Calculated properties

HSE06@PBE predicts that ordered Hf₀.₂₅Zr₀.₇₅O₂ (space group P-4m2) (+2.4% strain along [110], no Poisson relaxation) has a theoretical minimum vertical band gap of 6.049 eV.

DFT (PBE) predicts that palladium has a near-Fermi-level density of states (DOS, window half-width ≈ 0.2 eV) of 2.228 states/eV per atom, a Fermi-surface average of vF of 2.784 10⁵ m/s, a Hill shear modulus of 44.74 GPa, an E_VRH of 123.3 GPa, an elastic modulus C11 of 201.1 GPa and an elastic modulus C12 of 152.4 GPa. Experimentally, Pd (Fm-3m) has a shear modulus of 43 GPa (polycrystal), a Young's modulus of 124 GPa (in tension), a C11 of 226.2 GPa (280 K) and a C12 of 176 GPa (cubic, single crystal, 298 K, adiabatic).

DFT (PBEsol) predicts that cubic SrTiO3 (space group Pm-3m) (+1.5% biaxial strain in the (001) plane, other dimensions held) has a lowest optical phonon frequency at Γ (imaginary shown as negative) of -162.8 cm-1, a direction-averaged optical dielectric constant of 6.415, a n∞ (orientational average) of 2.533 and a refractive index difference ne − no of 0.017. As measured, unstrained SrTiO3 (Pm-3m) has a refractive index of 2.4254 (at 560 nm, 293 K). As measured, unstrained SrTiO3 (cubic perovskite, Pm-3m) has an electronic permittivity of 5.1 (single crystal, ellipsometry). As measured, unstrained SrTiO3 (phase not stated) has a size of the birefringence of 0.0024 (single crystal, fully 18O-substituted, approximate low-temperature maximum, under 1.40 kV/cm along [110], rotating analyzer).

DFT-LDA predicts that MgCd2ZnSe4 (space group Amm2) (-2.4% uniaxial strain along [100]) has a theoretical band gap of 0.73 eV.

PET-OMat-S (machine-learned potential) gives DyFeNi₄ (space group P-6m2) a volume of 13.7 Å^3/atom.

DFT (PBEsol) gives ordered Co₂Hf₀.₅Zr₀.₅Si₂ (space group C2/m) ((001) in-plane biaxial strain of -0.8%) a volume of 13.0 Å^3/atom.

PET-OMat-S+D3(BJ) (machine-learned potential) gives ordered Sc₀.₇₅In₀.₁₂₅Al₀.₁₂₅N (space group Pmmm) a Hill shear modulus of 142.4 GPa, an E_VRH of 346.6 GPa, a VRH Poisson's ratio of 0.217, a longitudinal sound velocity vl (polycrystalline) of 8.965 km/s, an isotropic aggregate VS of 5.391 km/s and a Debye temperature (elastic) of 796.0 K.

DFT (PBEsol) predicts that YTaReZn (space group F-43m) (with the lattice vectors of ScTaReZn) has a near-Fermi-level density of states (DOS, window half-width ≈ 0.2 eV) of 0.710 states/eV per atom and a Fermi-surface average of vF of 3.478 10⁵ m/s.

r2SCAN meta-GGA gives TiWO₅ (space group Pmma) (remark: doubtful: it includes the strain energy of another functional's geometry) a formation energy from the elements of -2.58 eV per atom.

HSE06@PBE predicts that ordered GeS₀.₂₅Se₀.₇₅ (space group Pm) has a theoretical band gap of 1.57 eV. As measured, GeS0.25Se0.75 (alloy, Pnma) has a band gap of 1.27 eV (nanostructure, diffuse reflectance).

DFT (PBE) predicts that Sr₃CrN₃ (space group P6₃/m) (at a pressure of 2.5 GPa) has a lattice parameter along the a axis of 7.679 Å, a cell length c of 5.216 Å, a density of 4.450 g cm⁻³, an average nearest-neighbour interatomic distance of 2.124 Å, a shortest Sr–neighbor distance in the first coordination shell of 2.658 Å and a distance from strontium to the furthest atom in its first coordination sphere of 3.148 Å. In the lab, Sr3CrN3 (P63/m) at ambient pressure shows a = 7.724, c = 5.249 Å (single crystal, single-crystal X-ray diffraction).

DFT (PBEsol) predicts that ordered YTa₀.₅Nb₀.₅O₄ (space group C2) ((100) in-plane biaxial strain of -1.5%) (remark: doubtful) has an effective mass of electrons of 1.98 m_0.

PET-OMat-S+D3(BJ) (machine-learned potential) gives InGaAs2 (space group Cm) (+1.6% uniaxial strain along [010]) an energy relative to the unstrained structure of 1.640 meV per atom and a longitudinal stress in uniaxial tension (+) or compression (−) of 1.260 GPa.

DFT-LDA predicts that a sheet of Hf4ZrS10 (+1% uniaxial strain in its plane, at right angles to a shortest lattice vector) has an ionization energy of 6.43 eV.

DFT (PBE) predicts that MgZnSe2 (space group P3m1) (+1.5% uniaxial strain along [11-20]) has an effective mass of electrons of 0.13 m_0.

MACE-MPA-0+D3(BJ) (machine-learned potential) gives AgCuAl₂Se₄ (space group I-4) a B0 of 65 GPa.